NiPt2P6 (Pbca) / DFT-r2SCAN / atomic volume: 15 A^3/atom
NaNi9Al10 (No. 156), treated as non-magnetic / DFT-r2SCAN / atomic volume: 13 A^3/atom
LiZnC (P-3m1) / DFT-r2SCAN / atomic volume: 13 A^3/atom
NiPdAl3 (No. 156) / DFT-r2SCAN / atomic volume: 15 A^3/atom
Sr4As2Te (No. 122) / r2SCAN+rVV10 / atomic volume: 31 A^3/atom
LiZnTlGeP4 (No. 82) / DFT-r2SCAN / atomic volume: 23 A^3/atom
CuTaO3 (No. 12) / r2SCAN+U+rVV10 / atomic volume: 14 A^3/atom
PaCuSi (No. 194) / DFT-r2SCAN / atomic volume: 18 A^3/atom
AgMg15O16 (I4/mmm) / DFT-r2SCAN / atomic volume: 10 A^3/atom
Ba3NF3 (No. 148) / r2SCAN+rVV10 / atomic volume: 23 A^3/atom
alpha-Zn2V2O7 (C2/c) / DFT-r2SCAN / atomic volume: 13 A^3/atom; vs lab value: Zn2V2O7 (C2/m): volume 12.71 Å³/atom (diffraction)
Y8AlSi2O16(AsO4) (No. 1) / DFT-r2SCAN / atomic volume: 13 A^3/atom